Computed values

| Crystal | Symmetry | System | experimental value | Functional | Remark | Result |
|---|---|---|---|---|---|---|
| GeBiSbTe4 | P2 | - | - | SevenNet-l3i5 (machine-learned potential) | - | volume 34.0 A^3/atom |
| thorium monosilicide | P6₃/mmc | ε_[0001] = -1.5%, uniaxial | - | GGA-PBEsol | - | average transverse strain 0.234 % |
| C1 S1 Zr1 | C2/m | - | - | GGA-PBE | - | volume 15.1 A^3/atom |
| gold bismuth sulfide (AuBiS₂) | P3m1 | - | - | rev-vdW-DF2 | - | volume 27.0 A^3/atom |
| As1 Cu1 Mn2 Se4 | Cm | - | - | GGA-PBEsol | doubtful: the gap is so narrow that the bands may be inverted | CBM effective mass 1.11 m_e |
| barium tin oxide (BaSnO₂) | P4mm | keeping the PbSnO₂ lattice | - | GGA-PBE | - | CBM effective mass 0.35 m_e |
| ordered Sn₀.₂₅Ge₀.₇₅O₂ | C2/m | +0.5% (001) biaxial strain | - | rigid-ion Morse (force field) | - | volume 10.1 A^3/atom |
| Al2Ga2SiO8 | C2/m | -0.8% uniaxial strain along [100] | - | DFT-LDA | - | calculated E_g 3.36 eV |
| ThGa2 | P6/mmm | -1.5% biaxial strain in the (0001) plane | - | GGA-PBEsol | without LO-TO splitting | top zone-centre optical mode 285 cm^-1 |
| AgPb4O4Cl | P4/n | -0.75% biaxial strain in the (001) plane | - | rev-vdW-DF2 | - | strain component in the direction normal to (001) 0.380 % |
| hexagonal cadmium sulfide | - | - | bulk modulus 62 GPa (wurtzite, 298 K) | GGA-PBEsol | - | incompressibility 61 GPa |
| Sc2GaN3 | Immm | on the lattice of Sc2InN3 | - | PET-MAD-S 1.6 (machine-learned potential) | - | isotropic shear modulus μ (Hill approximation) 77.05 GPa; modulus of elasticity (Hill average) 195.9 GPa |
| rock-salt RbBr | Fm-3m | - | band gap 7.4 eV (rocksalt) | PBE+SOC | - | calculated E_g 4.21 eV |
| indium gallium oxide (InGaO₃) | R-3c | - | InGaO3 (β-Ga2O3 type, C2/m): band gap 3.3 eV (approximate) | GGA-PBE | - | calculated lowest direct band-gap energy E_dir 1.216 eV |
| Cl3 In4 N3 | Cm | +1% (001) biaxial strain | - | revPBE+D3(BJ) | doubtful: the gap is so narrow that the bands may be crossed or inverted | calculated E_g 0.14 eV |
| Bi5 Sb3 Se12 | Pm | - | - | r²SCAN+D3(BJ) | - | lattice parameter along the a axis 11.53 angstrom; b lattice parameter 4.071 angstrom; unit cell dimension c 11.97 angstrom; calculated density 6.970 g/cm^3; average distance from each atom to its closest neighbor 2.726 angstrom; conventional unit cell angle β 90.16 ° |
| W-Al compound W₃Al₅ | P4/mmm | - | - | GGA-PBE | - | calculated density 9.236 g/cm^3; average distance from each atom to its closest neighbor 2.718 angstrom; lattice parameter along the a axis 3.844 angstrom; unit cell dimension c 8.350 angstrom; average W-site bond length (12 nearest neighbors) 2.798 angstrom |
| lanthanum hexaboride | Pm-3m | keeping the YB₆ lattice | - | r²SCAN | - | average distance from each atom to its closest neighbor 1.827 angstrom; average La-site bond length (24 nearest neighbors) 3.005 angstrom |
| Co-Ni-Cu-Sn compound CoNi₂Cu₃Sn₂ | Pm | +3% strain along [100], no Poisson relaxation | - | PW91 | - | N(E) within ~0.2 eV of E_F 0.619 states/eV per atom |
| B-tantalum pentoxide | - | 4 GPa | - | r²SCAN | - | maximum first-shell bond length around tantalum 2.141 angstrom; (V − V_0)/V_0 -2.913 % |
| Li2RhIn | F-43m | - | - | DFT-LDA | - | N(E) within ~0.2 eV of E_F 0.354 states/eV per atom; Fermi-surface average of v_F 7.566 10⁵ m/s |
| iron | Fm-3m | - | - | WC | - | N(E) within ~0.2 eV of E_F 1.609 states/eV per atom; Fermi-surface average of v_F 3.787 10⁵ m/s |
| Hf3S4Se2 | - | sheet, +0.75% biaxial strain in its plane | - | GGA-PBEsol | - | direction-averaged hole mass m_h (harmonic mean) 0.214 m_e |
| zinc selenide | - | - | volume 22.55 Å³/atom (diffraction) | GGA-PBE | - | volume 23.5 A^3/atom |
| As1 Li2 O12 Sb1 Sr6 | R-3 | +1.6% (11-20) biaxial strain, out-of-plane dimension fixed | - | HSE06@PBE | - | calculated lowest direct band-gap energy E_dir 4.964 eV |
| C4 Cr1 Si1 Ti6 | P-6m2 | - | - | PET-OMat-S (machine-learned potential) | - | isotropic shear modulus μ (Hill approximation) 107.6 GPa; modulus of elasticity (Hill average) 273.7 GPa; stiffness matrix element C11 347.8 GPa; stiffness matrix element C12 118.4 GPa; stiffness matrix element C13 124.0 GPa; stiffness matrix element C33 372.6 GPa |
| cobalt nickel silicide (CoNiSi₂) | Pmn2₁ | -1.5% (100) biaxial strain | - | PET-OMAD-S (machine-learned potential) | - | volume 11.6 A^3/atom |
| gold selenide (Au₃Se₂) | P-42₁m | - | - | AM05 | - | N(E) within ~0.2 eV of E_F 0.715 states/eV per atom |
| rubidium potassium silver oxide (Rb₃K₃Ag₂O₂) | Pmmm | - | - | MACE-MPA-0 (machine-learned potential) | - | volume 32.9 A^3/atom |
| SnSi5C2Ge4 | Pm | -1.5% biaxial strain in the (001) plane, other dimensions held | - | GGA-PBEsol | - | average distance from each atom to its closest neighbor 2.142 angstrom; shortest center-to-vertex distance in the Si coordination polyhedron 1.844 angstrom; maximum first-shell bond length around silicon 2.497 angstrom |
| Hf1 O8 Si2 Sn1 | I-4m2 | +1% (110) biaxial strain | - | SevenNet-l3i5 (machine-learned potential) | - | strain energy 2.050 meV/atom; average in-plane stress (σ_xx + σ_yy)/2 (tensile > 0) 2.968 GPa |
| Al2 As3 Ga4 P3 | P3m1 | - | - | PET-OMat-S+D3(BJ) (machine-learned potential) | - | stiffness matrix element C44 35.19 GPa; Poisson's ratio ν_H in the Hill approximation 0.259; Vickers hardness (empirical model) 6.445 GPa; longitudinal wave velocity of the polycrystalline aggregate 5.604 km/s; aggregate shear-wave velocity V_S 3.194 km/s; Debye temperature from elastic wave velocities 380.0 K |